Calculated properties

Crystal, Symmetry, System, Functional, Mean atomic volume [Å3/atom], measured
rhenium molybdenum oxide ReMoO₆, #129, (001) plane strained biaxially by -4.5%, MACE-MPA-0 (machine-learned potential), 14.1, -
palladium platinum nickel oxide PdPtNi₂O₄, #12, (100) plane strained biaxially by -1.2%, MACE-MPA-0 (machine-learned potential), 11.0, -
Sr4RhSbO8, C2/m, -, MACE-MPA-0 (machine-learned potential), 14.8, -
wurtzite aluminum nitride, -, -, PET-OMAD-S+D3(BJ) (machine-learned potential), 10.3, volume 10.43 Å³/atom (diffraction)
cesium gold aluminum chloride Cs₂AuAlCl₆, #31, P = 4 GPa, SevenNet-l3i5+D3(BJ) (machine-learned potential), 24.6, -
lanthanum copper germanide LaCu₂Ge₂, #139, -, LDA, 17.1, -
Ge₂ZrSnO₆, #160, P = 9 GPa, PET-MAD-S 1.6 (machine-learned potential), 13.1, -
TaC, F-43m, -, PBE, 14.1, TaC (Fm-3m): volume 11.04 Å³/atom (diffraction)
ordered Si₀.₅Sn₀.₅, #194, -, LAK, 23.3, -
ordered InP₀.₂₅As₀.₇₅, #8, -, PET-MAD-S 1.6 (machine-learned potential), 27.7, -
CaCu5-type SrCu₅, -, -, PET-OMAD-S (machine-learned potential), 15.3, volume 16.21 Å³/atom (diffraction)
intermetallic Mo₂PtAg, #25, -1% strain applied along the [001] axis, PBE, 15.7, -
WTiSeTe₃, #156, -, rev-vdW-DF2, 25.1, -
ordered WS₁.₇₅Se₀.₂₅, #156, +1.6% strain applied along the [11̄00] axis, PBE+D3(BJ), 17.9, -
V6SiAs, Pm-3, -0.5% uniaxial strain along [001], r2SCAN, 12.9, -
WP2, Pa-3, -, PBE, 17.4, WP2 (Cmc21): volume 14.64 Å³/atom (diffraction)
lithium iron tin germanide LiFe₆SnGe₃, #160, (0001) plane strained biaxially by -0.8%, PBEsol, 12.9, -
ZrTi3O8, C222, +1% uniaxial strain along [010], rigid-ion Morse (force field), 12.2, -
ordered Sn₀.₅Ge₀.₅O₂, #166, -, rigid-ion Morse (force field), 24.7, -
Sr2TiZrO6, P4/mmm, -, PBEsol, 13.0, -
titanium nickel arsenide TiNi₄As₂, #136, +1.5% strain applied along the [110] axis, MACE-MPA-0 (machine-learned potential), 13.2, -
InGaP2, Pmn21, -0.75% biaxial strain in the (001) plane, GFN1-xTB (tight binding), 23.9, -
rhombohedral antimony selenide, -, -, PBE+D3(BJ), 26.1, Sb2Se3 (Pnma): volume 27.09 Å³/atom (diffraction)
beta-cobalt, -, -, LDA, 10.0, "volume 11.13 Å³/atom (291 K, diffraction)"